PBEsol gives ZrN (space group P63/mmc) an atomic volume of 11.8 Å³/atom. Measurements on ZrN (Fm-3m) find a volume of 11.99 Å³/atom (diffraction).
PBE predicts that In2NAs (space group Pmn21) (+2.4% biaxial strain in the (001) plane) has an atomic volume of 22.3 Å³/atom.